First-principles data

We ran AM05 on rock-salt InN (space group Fm-3m) and found that its mean atomic volume is 12.6 Å3/atom. When InN (P63mc) is measured, the volume is 15.39 Å³/atom (diffraction).
When CdMnTi$_{2}$O$_{6}$ (space group R3) (+0.75% biaxial strain in the (0001) plane) is calculated with MACE-MPA-0 (machine-learned potential), the strain energy per atom is 1.380 meV/atom and the average in-plane normal stress (+ tensile, − compressive) is 2.503 GPa.
We ran r2SCAN on ScInGa$_{2}$O$_{6}$ (space group R3) (on the lattice of ScAl2InO6) and found that its calculated band gap is 4.10 eV.
We ran PBEsol+U on MgCd$_{2}$CuO$_{4}$ (space group P3m1) and found that its magnetization M is 0.13 μB/atom.